compound, space group, system, expt., method, remark, theoretical band gap [eV]
hexagonal WSi2, P6222, +2.25% biaxial strain in the (10-10) plane, "WSi2 (hexagonal, P6222): band gap 0.4 eV (film, thermal gap from intrinsic region above 800 K, metastable phase, sheet resistivity vs temperature)", LDA, -, 0.0
InAg, P-6m2, +2.25% uniaxial strain along [11-20], -, RPBE, -, 0.0
WSiC2, Pm, +1% uniaxial strain along [010], -, r2SCAN, -, 0.0
double perovskite BYNO, -, +3.6% shear strain between [110] and [001], "unstrained Ba2YNbO6 (Fm-3m): band gap 3.8 eV (powder, diffuse reflectance)", HSE06@PBE, -, 4.8
Rb6Cl5Br, Cmmm, on the lattice of Cs6Cl5Br, -, PBEsol, -, 4.0
HfGeTe4, Cmc21, -0.75% biaxial strain in the (010) plane, "unstrained HfGeTe4 (Cmc21): optical gap 0.6 eV (assuming an indirect gap, at room temperature, from a Tauc plot of absorption)", HSE06@PBE, -, 0.5
Co6NbTa, P4/mmm, at 12 GPa, -, r2SCAN, -, 0.0
AlSc3N4, Cmmm, -, -, PBE0, -, 1.9
In2PSb, P-4m2, -, -, LDA, -, 0.0
Li2TiMoO6, P4/mmm, -, -, AM05, -, 0.0
HfSTe, -, two-dimensional crystal, -, r2SCAN, -, 0.3
M'-yttrium tantalate, P2/c, started as P2/c, "band gap 5.1 eV (powder, absorption edge and luminescence excitation)", HSE06@PBE, -, 5.9
Pt2ZnCdF12, P-1, -4.5% biaxial strain in the (001) plane, -, PBE, -, 2.0
zinc-blende AlP, F-43m, -0.5% biaxial strain in the (110) plane, "unstrained AlP (adamantine, F-43m): band gap 2.41 eV (300 K)", HSE06, -, 2.3
GaSbN2, P3m1, -, -, PBE+D3, doubtful: so small a gap may close between the k-points, 0.0
HfZrPb2O6, Fm-3m, on the lattice of Pb2ZrTiO6, -, WC, -, 2.4
hexagonal lanthana, -, +3% biaxial strain in the (0001) plane, unstrained La2O3 (P-3m1): band gap 5.7 eV, HSE06, -, 4.9
BaCaH4, Pmn21, -, -, HSE06, -, 3.2
VSmO3, Pm-3m, -, -, PBEsol, -, 0.0
CoAgCu2, P6/mmm, -, -, PBEsol, -, 0.0
Zn3HgS4, P3m1, +1.5% biaxial strain in the (0001) plane, -, GW (G₀W₀@PBE), -, 1.5
CdTeMoO6, P-421m, -1.5% biaxial strain in the (001) plane, "unstrained CdTeMoO6 (tetragonal, P-421m): band gap 3.59 eV", HSE06@PBE, -, 4.4
V4CaCs2O12, P4/mmm, -, -, r2SCAN, -, 2.8
Mo2Nb3CN4, Amm2, +1.5% biaxial strain in the (001) plane, -, r2SCAN, -, 0.0